revTPSS gives Si (elemental silicon) a VRH Poisson's ratio of 0.230, a Vickers hardness (empirical model) of 9.368 GPa, a speed of sound (longitudinal, polycrystalline) of 8.729 km s⁻¹, a S-wave velocity of the polycrystalline material of 5.172 km s⁻¹ and a Debye temperature Θ_D from the average sound velocity of 627.2 K. In the lab, it shows a Poisson's ratio of 0.27 (298 K), a Knoop hardness of 1150 kgf/mm² (diamond, 300 K), a longitudinal speed of sound of 9101 m/s, or 9.101 km/s, a transverse speed of sound of 5.84 km/s and a Debye temperature of 650 K (diamond). PET-OMat-S (machine-learned potential) gives ordered PbGe0.5Sn0.5 (No. 156) a Voigt–Reuss–Hill shear modulus of 7.38 GPa, a Hill-averaged Young's modulus of 20.49 GPa, an elastic constant C11 of 34.95 GPa, an elastic constant C12 of 20.28 GPa, an elastic constant C13 of 31.45 GPa and an elastic constant C33 of 64.81 GPa. GGA-PBE predicts that akimotoite (MgSiO3) (R-3) has a conduction-band effective mass of 0.39 m_e. PBE+U predicts that Al3MnSr2O8 (No. 4) has a volume of 14 Å3/atom. r²SCAN+D3(BJ) gives zinc-blende aluminum monophosphide a volume of 20 Å3/atom. GGA-PBEsol gives HfVO4 (P21) an average DOS within approximately ±0.4 eV of the Fermi level of 0.413 states/eV per atom, a spin polarization P close to the Fermi level of 97.04 % and a highest spin magnetic moment among all atomic sites of 0.779 Bohr magnetons. PBE+D3 predicts that Ga2Al3P3As2 (Cm) (-4.5% biaxial strain in the (100) plane, other dimensions held) has a conduction-band effective mass of 0.33 m_e. GGA-PBE predicts that SnZrS2Se2 (No. 6) (remark: doubtful: it includes the strain energy of another functional's geometry) has a formation energy of -0.8 eV/atom. GGA-PBE predicts that Sn2Ga3Ag3 (No. 25) (at 1 GPa) has a lattice constant a of 4.627 Å, a unit-cell parameter b of 5.830 Å, a unit-cell edge length c of 6.096 Å, a D_calc of 7.777 g cm⁻³, a ⟨d_NN⟩ of 2.884 Å and a minimum first-shell distance around Sn of 2.978 Å. SevenNet-l3i5 (machine-learned potential) gives EuSiCO (No. 156) (remark: without LO-TO splitting) a top zone-centre optical mode of 1000 1/cm. PW91 gives NbTiC2 (No. 187) an average DOS within approximately ±0.2 eV of the Fermi level of 0.666 states/eV per atom and an average Fermi velocity of 2.824 10⁵ m/s. SCAN gives Fe3LaBa2O9 (No. 164) a magnetic moment of 0.8 μB per atom. SevenNet-0 (machine-learned potential) predicts that Sb2O5 (antimonic oxide) (No. 14) (at 5 GPa) has a volume of 11 Å3/atom. In the lab, Sb2O5 (C2/c) at ambient pressure shows a volume of 11.37 Å³/atom (diffraction). mBJ gives MgGeSi2O6 (No. 146) (remark: doubtful) a conduction-band effective mass of 2.57 m_e. MACE-MPA-0 (machine-learned potential) gives ordered Cd0.75Mg0.25S0.5Se0.5 (No. 156) a volume of 28 Å3/atom. GGA-PBE gives Na3AsS4 (sodium tetrathioarsenate) (No. 114) (biaxially strained by -2.4% in the (100) plane) a unit-cell edge length c of 7.036 Å, a D_calc of 2.572 g cm⁻³, a ⟨d_NN⟩ of 2.454 Å, a minimum first-shell distance around As of 2.201 Å, a longest As bond length in the first coordination shell of 2.202 Å and a strain perpendicular to the (100) plane of 1.578 %. Experiment gives unstrained Na3AsS4 (P-421c) a = 7.041, c = 7.142 Å (298 K, powder XRD). GGA-PBE predicts that ordered Si0.5Ge0.5 (No. 166) (biaxially strained by +1% in the (10-10) plane) has a strain perpendicular to the (10-10) plane of -0.460 %. GGA-PBEsol predicts that CsNbO3 (Amm2) (remark: doubtful: it relaxed to a cell whose proportions differ from the given one's by over 8%) has a volume of 17 Å3/atom. As measured, CsNbO3 (P21/c) has a volume of 18.67 Å³/atom (diffraction). GGA-PBE gives monoclinic gallium sesquioxide (biaxially strained by +3% in the (001) plane) a volume of 11 Å3/atom. Measurements on unstrained Ga2O3 (C2/m) find a volume of 10.44 Å³/atom (273 K, diffraction). GGA-PBE predicts that WSn2O5 (No. 12) (using the Pb2WO5 cell parameters) has a calculated minimum vertical band gap of 2.694 eV. SevenNet-0 (machine-learned potential) predicts that AuAg7InSn (Pm) (remark: without LO-TO splitting) has a top zone-centre optical mode of 160 1/cm. GGA-PBEsol predicts that Ni7PtGe2Si6 (No. 6) (biaxially strained by -1.2% in the (010) plane) has a longest Si bond length in the first coordination shell of 2.767 Å and a strain perpendicular to the (010) plane of 1.684 %. PBE+D3(BJ) gives ordered GaSe0.5S0.5 (No. 160) (at 3 GPa) a dilatation ΔV/V of -7.059 %. r²SCAN gives Sn2Ag5Zr (No. 25) (ε_biax = +2% in the (100) plane, all other strains zero) an average DOS within approximately ±0.2 eV of the Fermi level of 0.423 states/eV per atom, a strain energy of 8.957 meV/atom and a mean in-plane stress σ_∥ (positive = tensile) of 3.509 GPa. PBEsol+SOC gives BiTh2PTe2 (No. 115) an average DOS within approximately ±0.2 eV of the Fermi level of 0.419 states/eV per atom. MACE-MPA-0 (machine-learned potential) predicts that a sheet of SnGeRhVSe6 has a formation energy of -0.4 eV/atom. r²SCAN predicts that Pb2MoO5 (lead oxymolybdate) (No. 12) has a lattice constant a of 14.26 Å, a unit-cell parameter b of 5.818 Å, a unit-cell edge length c of 7.358 Å, a D_calc of 7.006 g cm⁻³, a ⟨d_NN⟩ of 1.972 Å and a lattice angle β of the conventional cell of 113.5 deg. In the lab, it shows a = 14.222, b = 5.785, c = 7.326 Å (single crystal, single-crystal X-ray diffraction, on the paper's own axes) and a density of 7.1 g/cm³ (single crystal). MACE-MPA-0 (machine-learned potential) gives ordered Ga1.5Al0.5O3 (No. 155) (R32 chemical order, 50% hetero-pairs) a relative energy vs. R3 ordering of 7.265 meV/atom. GGA-PBEsol gives AgNa2InO2 (No. 107) a calculated bandgap energy of 0.0 eV. optB86b-vdW predicts that fcc lanthanum metal has an average Fermi velocity of 4.150 10⁵ m/s. GGA-PBEsol gives MoCrTaC3 (No. 156) (biaxially strained by -1% in the (0001) plane) a magnetic moment of 0.3 μB per atom. GGA-PBEsol gives cooperite (platinous sulfide) (ε_biax = +1.5% in the (100) plane, all other strains zero) a calculated bandgap energy of 0.2 eV. In the lab, unstrained PtS (P42/mmc) shows an optical gap of 1.4 eV (at an unstated temperature, by diffuse reflectance).